DFT results

Pd5Bi in Cmme, uniaxially strained by +1.5% along [100] by DFT-r2SCAN → a 5.817 Å, cell length b 7.812 Å, cell length c 8.675 Å, ρ 12.48 g/cm³, mean nearest-neighbour distance 2.801 Å, minimum first-shell coordination distance d_min of Pd 2.782 Å
NaRuFeP2 in C2 by DFT-PBEsol (remark: doubtful: it relaxed to a cell whose proportions differ from the given one's by over 8%) → cell volume per atom 14.3 Å³/atom
TeS2 in P41212 by DFT-HSE06 → calculated smallest direct gap 1.947 eV, median energy of optical transitions 3.944 eV
AsNO in I2_12_12_1, lattice fixed to that of PNO by HSE06+BSE → Eb (lowest direct exciton) 0.663 eV, photon energy of the first optically allowed exciton resonance 4.437 eV, 589 nm refractive index with excitonic contributions included 2.073
Bi2TeO6 in Cmce by DFT-PBEsol → cell volume per atom 13.4 Å³/atom
In4NAs3 in Pmm2, (001) in-plane biaxial strain of +0.75% by SevenNet-0 (machine-learned potential) → E_strained − E_unstrained 0.500 meV/atom, mean biaxial stress (tension positive) 0.401 GPa
CeSF in P4/nmm by SevenNet-l3i5 (machine-learned potential) → heat of formation -2.94 eV atom⁻¹
TiSn3Se8, sheet, on the lattice of ZrSn3Se8 by DFT (LDA) → calculated bandgap energy 0.00 eV
ZrWS3Se in Pm, uniaxially strained by +1.5% along [001] by GFN1-xTB (tight binding) (remark: doubtful: it relaxed to a cell whose proportions differ from the given one's by over 8%) → cell volume per atom 20.0 Å³/atom
Nb5Pd2 in I4/mmm by MACE-MPA-0 (machine-learned potential) → cell volume per atom 17.3 Å³/atom
Mg6Ag2Ga in P-3m1 by SOGGA → calculated bandgap energy 0.00 eV
PbZn5Te6 in P3m1 by DFT (LDA) → directionally averaged hole effective mass (harmonic mean) 0.318 m0
C4H9Cl2F3O3PSSb in P2_1/c by MS-PBEl (remark: doubtful: it includes the strain energy of another functional's geometry) → heat of formation -0.68 eV atom⁻¹
Y3Tl in Pm-3m, (111) in-plane biaxial strain of +1.5% by DFT-HSE06 → DOS near EF (about ±0.2 eV) 1.362 states/eV per atom, mean Fermi velocity ⟨vF⟩ 2.571 10⁵ m/s, E_strained − E_unstrained 3.087 meV/atom, mean biaxial stress (tension positive) 1.268 GPa
NaBaCdBi in F-43m by DFT-r2SCAN → heat of formation -0.60 eV atom⁻¹
TiCuSi in P6_3/mmc by HSE12s → cell volume per atom 13.5 Å³/atom
LaZn3O4 in Pm-3n by DFT-PBEsol → cell volume per atom 12.4 Å³/atom
CS2 (carbon bisulfide) in P4_2/mnm by rev-vdW-DF2 (remark: doubtful) → directionally averaged hole effective mass (harmonic mean) 1.117 m0
SiO2 in I4/m by rigid-ion Morse (force field) → cell volume per atom 10.7 Å³/atom; vs expt.: SiO2 (P3121): volume 12.58 Å³/atom (diffraction)
MnFe8Co3Pd4 in P4mm by MACE-MPA-0 (machine-learned potential) → heat of formation 0.01 eV atom⁻¹
InMnOSe in P4/nmm by BEEF-vdW → magnetic moment 0.96 μB/atom
C2H8AtN in C2/m by HSE06+BSE → Eb (lowest direct exciton) 0.961 eV, photon energy of the first optically allowed exciton resonance 3.867 eV, 589 nm refractive index with excitonic contributions included 1.970
RbMgBiCl6 in P312, under an applied pressure of 3 GPa by vdW-DF-C09 → cell volume per atom 27.0 Å³/atom
In3PAs2 in Pm, Pm atomic arrangement with 50% mixed pairs by BLYP (remark: doubtful: it includes the strain energy of another functional's geometry) → total energy with respect to the Pm configuration with 44% unlike-atom pairs 0.696 meV/atom